NaHF(BF$_4$) (Pc) / DFT-r2SCAN / volumetric mass density 2.40 g/cc / ΔE vs. competing phases 20 meV atom⁻¹ / E$_{coh}$ 4.53 eV/atom
Lu$_3$Mg$_2$ZnGa$_3$ (Amm2) / DFT-r2SCAN / cell volume per atom 20.2 Å³/atom
Zr$_2$CoAs (P2$_1$/m) / DFT-r2SCAN / cell volume per atom 17.6 Å³/atom
Mg3ZnTe4 (P-43m) / HSEsol / calculated band gap 2.74 eV
LiAlS2 (Pna21) / DD-r²SCANH / smallest vertical gap relative to the band gap E$_g$, both from DD-r2SCANH 0.13 eV
kagome FeSn (P6/mmm) / DFT-r2SCAN / cell volume per atom 18.4 Å³/atom; vs expt.: volume = 18.15 Å³/atom (diffraction)
KAgV$_2$O$_6$ (C2/c) / r²SCAN+U / calculated band gap 2.29 eV
Tl$_2$MnCr$_2$O$_6$ (Pnma) / r²SCAN+rVV10 / volumetric mass density 7.66 g/cc / ΔE vs. competing phases 2 meV atom⁻¹ / E$_{coh}$ 4.89 eV/atom
Li$_6$Cu$_2$ZnO$_6$ (C2/m) / DFT-r2SCAN / site magnetic moment (max.) 0.64 μB / saturation magnetisation μ_0M_s 0.00 T / ferromagnetic stabilization energy relative to the lowest competing magnetic order -3 meV per magnetic atom
MgH2SO4F2 (C2/c) / r²SCAN+rVV10, harmonic / frequency of the lowest-lying optic mode at the Brillouin-zone centre (r²SCAN, imaginary taken as negative) -22 1/cm / largest vibrational wavenumber at the Brillouin-zone centre (r2SCAN, LO shift omitted) 2609 1/cm / lowest cell-doubling phonon frequency (r2SCAN, negative if imaginary) -40 1/cm / largest-magnitude imaginary frequency in the r2SCAN phonon spectrum (shown as negative, 0 if none) -40 1/cm / r²SCAN maximum phonon frequency ω$_{max}$ 2781 1/cm
Gd3NCl6 (P-1) / r²SCAN+rVV10 / volumetric mass density 4.75 g/cc / ΔE vs. competing phases 36 meV atom⁻¹ / E$_{coh}$ 5.09 eV/atom
potassium hexafluoroiridate(V) (KIrF$_6$) (P4$_2$/m) / DFT-r2SCAN / site magnetic moment (max.) 0.91 μB / saturation magnetisation μ_0M_s 0.00 T / ferromagnetic stabilization energy relative to the lowest competing magnetic order -4 meV per magnetic atom
EuPd$_2$Cd$_2$ (I4/mmm) / DFT-r2SCAN / incompressibility 74 GPa
Ti$_4$Fe$_3$Co$_5$ (P$\bar{6}$m2) / DFT-r2SCAN / cell volume per atom 12.8 Å³/atom
Bi$_2$TeSe$_2$ (P3m1) / DFT-HSE06 / calculated direct band gap 0.93 eV; vs expt.: Bi2TeSe2 (alloy, R-3m): band gap = 0.25 eV (ARPES at 10-80 K)
LiCuIn$_2$Te$_4$ (I$\bar{4}$) / DD-r²SCANH with spin-orbit coupling / smallest vertical gap relative to the band gap E$_g$, both from DD-r2SCANH 0.00 eV
NaCoS$_2$ (P$\bar{3}$m1) / DFT-HSE06 / calculated band gap 2.03 eV
Li$_2$VBr$_2$Cl$_2$ (Cmmm) / DFT-r2SCAN / cell volume per atom 21.1 Å³/atom
LiSrN$_2$ (Amm2) / DFT-r2SCAN / cell volume per atom 13.2 Å³/atom
TlCuZrS$_3$ (Cmcm) / DFT-HSE06 / calculated direct band gap 1.60 eV / volumetric mass density 5.75 g/cc / ΔE vs. competing phases -23 meV atom⁻¹
NaHg$_2$TiF$_6$ (P$\bar{1}$) / r²SCAN+U / net magnetic moment μ 0.00 μB/atom
VNF (P4$_2$/m) / DFT-PBE / E$_{form}$ -1.57 eV/atom
Zr$_3$Nb$_2$Si$_3$C (P6$_3$/mcm) / DFT-PBE / cell volume per atom 16.1 Å³/atom
Fe$_5$RhSi$_2$ (P$\bar{4}$m2) / DFT-r2SCAN / frozen-geometry energy gain of ferromagnetic over antiparallel order 104.7 meV per magnetic atom / Δ(E_↑↓ − E_↑↑) per 1% increase in cell volume -1.19 meV per magnetic atom / relative volume difference between parallel and antiparallel spin alignments (parallel minus antiparallel) -0.54 % / ratio of magnetic moment magnitudes, parallel to antiparallel spin order 1.01